## In2AlPAs2 (space group I-4m2)
DFT (PBE) results
formation energy: -0.31 eV per atom

## CdZnW2O8 (space group P2, monoclinic), [001], [010] shear strain component = +4.5%
MACE-MPA-0 (machine-learned potential) results
energy relative to the unstrained cell: 4.496 meV/atom
shear stress: 2.558 GPa

## hcp Ti, ε_biax = +0.8% in the (0001) plane
DFT (PBE) results
density of states within about 0.2 eV of the Fermi level: 1.102 states/eV per atom
mean Fermi velocity: 2.700 10⁵ m/s
energy relative to the unstrained cell: 1.351 meV/atom
mean in-plane stress, positive in tension: 1.509 GPa

## V4Bi2O9 (space group Pbam)
PBE+U results
formation energy: -2.20 eV per atom

## CsRbSn2Cl6 (space group P4/mmm, tetragonal)
DFT (PBEsol) results
mean electron effective mass: 0.13 electron masses

## In2AlGaO6 (space group P-6m2, hexagonal)
DFT (LDA) results
remark: doubtful: it includes the strain energy of another functional's geometry
formation energy: -2.45 eV per atom

## InS (space group P63/mmc)
PET-OMAD-S+D3(BJ) (machine-learned potential) results
lowest optical phonon at the zone centre (negative if imaginary): 24.07 cm⁻¹

## Zn2GeSiN4 (space group Pc)
PET-OMat-S (machine-learned potential) results
formation energy: -0.54 eV per atom

## B2 CuY
DFT (PBE) results
bulk modulus: 70 GPa
expt.: bulk modulus 70.1 GPa (single crystal, from measured single-crystal elastic constants)

## Ta2O5 (space group I4/mmm, tetragonal), at 10 GPa
MACE-MPA-0 (machine-learned potential) results
volume: 17.7 Å³ per atom
expt.: Ta2O5 (Pmmm) at ambient pressure: volume 12.73 Å³/atom (diffraction)

## GeIn3SbS7 (space group P3m1, trigonal)
rVV10 results
theoretical band gap: 0.25 eV

## As2AlN3 (space group R3, rhombohedral)
DFT (r2SCAN) results
density of states within about 0.4 eV of the Fermi level: 0.279 states/eV per atom

## ScAl3O6 (space group P-3m1, trigonal)
DFT (PBEsol) results
remark: without LO-TO splitting
highest zone-center phonon frequency: 754 cm⁻¹

## Mn3Co2Ni (space group P-3m1, trigonal)
DFT (PBE) results
density of states within about 0.2 eV of the Fermi level: 0.722 states/eV per atom
spin polarisation near the Fermi level: 84.52 %
largest spin moment on one atom: 3.099 μB

## Ba2FeNbO6 (space group P4/mmm, tetragonal), ε_biax = +2% in the (001) plane
PW91 results
net magnetic moment: 0.43 μB per atom

## BiP, ultrathin sheet
HSE06@PBE results
remark: doubtful: the step to a band edge, which was taken from another method's bands, may not hold here
ionization potential: 3.85 eV